Calculated properties

LuRuAl (space group No. 62), (1 0 1) surface by RPBE (remark: on (101), next to Lu and Ru) → RPBE activation energy for N$_2$ dissociation from the gas phase 0.88 eV, ΔE‡(N$_2$* dissociation, RPBE) 1.64 eV, E$_{TS}$ for N$_2$ dissociation in RPBE 0.88 eV, final-state energy E$_{FS}$ for N$_2$ dissociation (adjacent fragments, RPBE) 0.14 eV
TlRh$_2$O$_4$ (space group No. 59) by DFT (r2SCAN) → modulus of rigidity 28 GPa, E 77 GPa
BaIr$_2$P$_2$ (space group No. 154) by r2SCAN+rVV10 → cell volume per atom 19.4 A^3/atom; vs experiment: BaIr2P2 (I4/mmm): volume 19.58 Å³/atom (diffraction)
Ti$_2$RuIr$_2$GeSi (space group No. 9) by DFT (r2SCAN) → r2SCAN high-frequency relative permittivity 24.62
Cs$_6$Pb$_5$InBr$_{18}$ (space group No. 2), (2 1 0) surface by DFT (r2SCAN) → surface energy 0.14 J m⁻²
Sr$_{10}$AgO$_2$(PO$_4$)$_6$ (space group No. 147) by DFT (r2SCAN) (remark: the magnetic order is undecided) → net magnetization 0.02 μB per atom
Cu$_2$FeI$_4$ (space group No. 82) by r2SCAN+rVV10 → bulk elastic modulus 27 GPa
Li$_2$CdSiSe$_4$ (space group No. 121), (0 0 1) surface, against: water by band alignment (HSE06, as a correction to r2SCAN+rVV10) (remark: about 0.7 eV more on a face of like energy) → HSE06 limiting driving force for water splitting at pH 7 on the most stable surface -0.07 eV
RaSn12Te13 (space group R-3) by r2SCAN+rVV10 → calculated electronic band gap 0.44 eV
TiSn$_2$O$_4$ (space group No. 55) by r2SCAN+rVV10 → ρ$_{calc}$ 5.47 g cm⁻³, cohesive energy 5.55 eV/atom
Mg$_3$WN$_4$ (space group No. 6) by DFT (r2SCAN) → bulk elastic modulus 133 GPa
BaSi$_2$O$_2$N$_2$ (space group No. 60), against: ZnO by G₀W₀@r2SCAN → bandgap calculated with G0W0 5.50 eV; vs experiment: BaSi2O2N2 (phase not stated): band gap 6.6 eV
GaNb$_4$Se$_8$ (space group No. 216) by hybrid DFT (HSE06) → calculated electronic band gap 0.35 eV; vs experiment: band gap 0.12 eV (cubic lacunar spinel (high-temperature phase), single crystal, four-probe dc resistivity)
CsInO2 (space group I-42d) by hybrid DFT (HSE06) → calculated electronic band gap 3.37 eV
Ba8As2S5 (space group I4/mmm) by r2SCAN+rVV10 → net magnetization 0.00 μB per atom
CsSc$_3$Ta$_2$W$_2$O$_{16}$ (space group No. 13) by DFT (r2SCAN) → cell volume per atom 12.9 A^3/atom
CaLuHfO$_3$N (space group No. 62) by PBE0 → heat of formation -2.96 eV/atom
Zr2SnO5 (space group P21) by DFT (r2SCAN) → modulus of rigidity 60 GPa, E 149 GPa
Ti8Al4CN3 (space group P-3m1), (10-10) surface by DFT (r2SCAN) → work function φ 4.00 eV
Sc$_2$B$_3$C (space group No. 191) by DFT (r2SCAN) → net magnetization 0.00 μB per atom
Fe(SO$_4$)(OH) (space group No. 2) by r2SCAN+U+rVV10 → net magnetization 0.00 μB per atom
LaCu3As2 (space group P-3m1) by DFT (r2SCAN) → net magnetization 0.00 μB per atom
MgIr$_5$PtZnGa$_4$ (space group No. 44) by DFT (r2SCAN) → cell volume per atom 13.9 A^3/atom
Gd$_2$Th$_2$UO$_{10}$ (space group No. 71), (1 0 1) surface by DFT (r2SCAN) → H adsorption energy at an anion site -1.11 eV